Q: What does SCAN give for ordered Mg0.375Cd0.125Zn0.5O in #6?
A: The calculated band-gap energy is 1.31 eV.

Q: What does PBEsol give for Sn2In2Ag in #42?
A: The calculated band-gap energy is 0.00 eV.

Task: estimate the r2SCAN result for V4CN3 in P3m1 (at 1.5 GPa).
Answer: calculated band-gap energy 0.00 eV

Task: estimate the GW (G₀W₀@LDA) result for cubic boron nitride.
Answer: calculated band-gap energy 6.22 eV
Measurements on it find a band gap of 6.4 eV (zincblende, 300 K).

Q: What does GLLB-SC give for Zn5CdS6 in #156?
A: The calculated band-gap energy is 2.84 eV.

Q: What does PBE give for zinc-blende gallium(III) antimonide (+0.75% uniaxial strain along [110])?
A: The calculated band-gap energy is 0.00 eV.
In experiments on unstrained GaSb (F-43m), the band gap is 0.8 eV (80 K, optical absorption edge).

Q: What does PBE+U give for MnNiF4 in Cmmm?
A: The calculated band-gap energy is 3.34 eV.

Task: estimate the PBEsol result for perovskite potassium trifluoronickelate in #221 (remark: doubtful).
Answer: calculated band-gap energy 1.30 eV
Experiment gives KNiF3 (Pm-3m) a band gap of 6.2 eV (cubic perovskite, approximate value).